Simulation summary

Ni4Al3Ge (R-3m); DFT-r2SCAN; width of the hyperbolic range of photon energy 0.00 eV; chroma C* 7; lightness L* 74; redness a* -6; yellowness b* -4; least plasma energy over polarisations 6.68 eV
trimolybdenum silicide (P4<sub>2</sub>/nbc); DFT-r2SCAN; bulk modulus 257 GPa
Zr<sub>3</sub>Co<sub>3</sub>Tl (Cmcm); DFT-r2SCAN; density 8.93 g/cm³; cohesive energy 4.87 eV/atom; states at Fermi level 0.722 per eV per atom
Cd<sub>2</sub>Zn<sub>2</sub>TeS<sub>3</sub> (C2); DFT-HSE06; theoretical band gap 2.15 eV
NbNi2B2 (I4/mmm); DFT-r2SCAN; shear modulus 177 GPa; Young's modulus 440 GPa
zinc blende GeSi; DFT-HSE06; theoretical band gap 1.10 eV [measured: Si0.5Ge0.5 (alloy, amorphous): optical gap 1.45 eV (film, hydrogenated a-Si,Ge:H, about 50 at.% Ge, glow discharge, Tauc plot)]
Tb<sub>5</sub>As<sub>4</sub>S (I4/m); DFT-r2SCAN (remark: 4f moments left out); net moment 0.00 μB per atom
Cu2ZnSiTe4 (I-4), temperature: 300; Boltzmann equation in r²SCAN; mean lattice thermal conductivity in r2SCAN at 300 K 7.79 W/(m K); lattice thermal conductivity in its worst direction at 300 K by the Boltzmann equation in r2SCAN 7.69 W/(m K); ratio of the best direction's lattice thermal conductivity to the worst's at 300 K by the Boltzmann equation in r2SCAN 1.02; mean width of the phonons, as a share of their frequency, at 300 K by the Boltzmann equation in r2SCAN 1.13 %; share of the lattice thermal conductivity that is tunnelling between modes at 300 K by the Boltzmann equation in r2SCAN 1.04 %
Ca<sub>5</sub>Au<sub>3</sub> (I4/mcm); DFT-r2SCAN; bulk modulus 42 GPa
Cu<sub>2</sub>CdSnTe<sub>2</sub>Se<sub>2</sub> (Fmm2); HSEsol; net moment 0.00 μB per atom
scheelite-type strontium molybdate; r²SCAN+U; lattice thermal conductivity along a at 300 K by the Boltzmann equation in r2SCAN+U 3.89 W/(m K); lattice thermal conductivity along b at 300 K by the Boltzmann equation in r2SCAN+U 3.89 W/(m K); lattice thermal conductivity along c at 300 K by the Boltzmann equation in r2SCAN+U 3.34 W/(m K); lattice thermal conductivity in its best direction at 300 K by the Boltzmann equation in r2SCAN+U 3.89 W/(m K); free path beyond which half of the heat is carried at 300 K by the Boltzmann equation in r2SCAN+U 16.6 nm; mean lattice thermal conductivity with one isotope of each element at 300 K by the Boltzmann equation in r2SCAN+U 3.76 W/(m K) [measured: thermal conductivity 4.2 W/(m K) (in the basal plane, 300 K), thermal conductivity 4.2 W/(m K) (tetragonal, single crystal, along c, 300 K)]
Ni<sub>3</sub>InN (Pm-3m); phonons alone in r²SCAN, at 300 K; mean free path of electrons at 300 K 10.8 nm; phonon-limited resistivity at 300 K 25.55 μΩ cm